Simulation summary

compound & symmetry & theory & cell volume per atom [Å^3/atom] & lab value \\
\hline
HfTi2N3 & C2/m & MACE-MPA-0 (machine-learned potential) & 10.4 & - \\
IrWO4 & I41md & PET-OMat-S (machine-learned potential) & 11.5 & - \\
Eu1 Li1 O2 & Pnma & PBEsol & 12.9 & - \\
Cu7 Rh3 & C2/m & PET-OMat-S (machine-learned potential) & 12.6 & - \\
B2 ScZn & Pm-3m & SevenNet-l3i5 (machine-learned potential) & 18.8 & volume 18.80 Å³/atom (diffraction) \\
H4 I1 Sb1 & P4/nmm & vdW-DF-C09 & 16.5 & - \\
Ba1 In2 O4 & Fd-3m & PBEsol & 16.0 & Ba1 In2 O4 (P21/c): volume 14.68 Å³/atom (diffraction) \\
Co3 Ni2 & R-3m & MEAM (force field) & 11.0 & - \\
Mg1 Mn1 Pt1 Rh1 & F-43m & PBEsol & 14.2 & - \\
K1 Rb1 S4 Sb2 & C2 & PBEsol & 30.4 & - \\
O1 Sc3 Zr1 & Cm & optPBE-vdW & 19.2 & - \\
Co5 Hf4 Y1 & P4/mmm & PBEsol & 15.6 & - \\
Fe1 Ga6 Y2 & Fm-3m & PET-OMat-S (machine-learned potential) & 18.5 & - \\
Ca1 Cu1 O2 & Cmmm & r2SCAN+D3(BJ)-ATM & 11.9 & - \\
I1 P1 Sr1 Zr1 & R3m & r²SCAN & 27.6 & - \\
LuBiO2 & R-3m & r²SCAN & 17.6 & - \\